Calculations on the (110) surface of Sc5GeS4 in I4/m (11.7 Å film) with GGA-PBEsol yield a DOS within ~0.2 eV of E$_{F}$ of 0.478 states/eV per atom. Calculations on a (010)-oriented surface of AuSnSbTe$_{3}$ in P2$_{1}$/m (6.4 Å thick film) with GGA-PBEsol yield a nearest-neighbor distance averaged over all atoms of 2.748 Å, a slab thickness between the outermost nuclei of 5.173 Å and a shortest interatomic distance d$_{min}$ of 2.573 Å. With LDA, we obtain for Cu$_{8}$GaAl$_{2}$ in P-1 a DOS within ~0.4 eV of E$_{F}$ of 0.272 states/eV per atom. Calculations on Ti$_{6}$Si$_{3}$N$_{2}$ in C2/m with PET-MAD-S 1.6 (machine-learned potential) yield a V/N of 13.8 A^3/atom. With HSE, we obtain for a neutral Bi interstitial in ScZrBi in I4/mmm (30-atom cell) a DOS within ~0.4 eV of E$_{F}$ of 0.580 states/eV per atom. With GGA-PBEsol, we obtain for SrCoNiP2 in I-4m2 a minimum optical phonon frequency ω$_{min}$ at the Γ point (imaginary modes negative) of 122.2 cm^-1. Calculations on Si replacing Al in Ti$_{3}$Co$_{4}$Al in P4/mmm (1 in every 4 substituted) with PBEsol+DMFT yield a largest paramagnetic-state d-shell local moment at long times of 0.421 Bohr magnetons and a max. instantaneous d moment of 1.606 Bohr magnetons. Calculations on a (11-20)-oriented surface of Ti$_{3}$AgTe$_{6}$ in R-3 (13.1 Å thick film) with r²SCAN (remark: doubtful: it includes the strain energy of another functional's geometry) yield a surface energy of 0.35 J/m2. Calculations on Mg replacing Cu in T′-phase La$_{2}$CuO$_{4}$ (1 in every 5 substituted) with HISS yield a DOS within ~0.4 eV of E$_{F}$ of 0.045 states/eV per atom. Calculations on a (110)-oriented surface of Sc$_{3}$Ir$_{2}$Ga$_{4}$ in C2/m (7.8 Å thick film) with SOGGA (remark: doubtful: it includes the strain energy of another functional's geometry) yield a surface energy of 1.82 J/m2. Calculations on the (100) surface of Cd2HgS2Te in Imm2 (12.9 Å film) with r²SCAN yield an electron affinity (EA) of 4.29 eV. Calculations on Sr$_{4}$Rh$_{2}$Au$_{2}$CN in I4/mmm with HSE yield a longitudinal sound speed in the polycrystalline material of 3.984 km s⁻¹, an aggregate shear-wave velocity V$_{S}$ of 2.198 km s⁻¹ and a Debye temperature Θ$_{D}$ from the average sound velocity of 258.3 K. Calculations on a nanosheet of Sn$_{2}$ZrF$_{8}$ in C2/m (1-layer-thick film) with LDA (remark: doubtful) yield a m$_{e}$* of 1.98 mₑ. With r²SCAN, we obtain for a (001)-oriented surface of Sc$_{6}$Rh$_{5}$Ge in Immm (13.7 Å thick film) a calculated E$_{g}$ of 0.00 eV. Calculations on TiNb$_{3}$C$_{2}$N$_{2}$ in R3m with r²SCAN yield an a-axis length of 3.115 Å and a lattice parameter c of 30.73 Å. Calculations on D022 MoNi$_{3}$ with MACE-MPA-0 (machine-learned potential) yield a minimum optical phonon frequency ω$_{min}$ at the Γ point (imaginary modes negative) of 164.3 cm^-1. With GGA-PBEsol, we obtain for In substituting for Sb in Zr6CuSb2 in P-62m (16.7% In) a DOS within ~0.4 eV of E$_{F}$ of 0.932 states/eV per atom. With r²SCAN, we obtain for a (100)-oriented surface of Mg$_{2}$CuInS$_{4}$ in I-42m (8.4 Å thick film) a calculated lowest direct bandgap of 1.508 eV. Calculations on a (100)-oriented surface of BaZnO$_{2}$ in Pna2$_{1}$ (9.5 Å thick film) with HISS yield a calculated E$_{g}$ of 3.26 eV. With r²SCAN, we obtain for HfScNbB$_{6}$ in P-6m2 a DOS within ~0.4 eV of E$_{F}$ of 0.110 states/eV per atom, a G$_{Hill}$ of 248.1 GPa, a Young's modulus (Voigt–Reuss–Hill average) of 561.0 GPa, an energy relative to the composition-weighted average of Sc$_{2}$NbB$_{6}$ and Hf$_{2}$NbB$_{6}$ in their P6/mmm forms of -32.64 meV atom⁻¹, a Hill-averaged Poisson ratio of 0.131 and a longitudinal sound speed in the polycrystalline material of 8.930 km s⁻¹. With r²SCAN, we obtain for Co$_{2}$Si in Pnma a V/N of 10.4 A^3/atom. Experiment gives it a volume of 10.89 Å³/atom (diffraction). Calculations on a neutral vacant Cu site in CaCuPtO$_{4}$ in Imma (28-atom supercell, referenced to the pure elements) with SevenNet-0 (machine-learned potential) (remark: doubtful: it relaxed to a cell whose proportions differ from the given one's by over 8%) yield a formation energy E$_{f}$ of 1.13 eV. Calculations on neutral antisite S on the Se sublattice (site 3 of 3) in Nb$_{2}$SSe$_{3}$ in P-6m2 (36-atom supercell) with HSE06+D3(BJ) yield a DOS within ~0.4 eV of E$_{F}$ of 0.616 states/eV per atom. With PET-MAD-S 1.6 (machine-learned potential), we obtain for Cd5S3Te2 in R3m a minimum optical phonon frequency ω$_{min}$ at the Γ point (imaginary modes negative) of 23.02 cm^-1.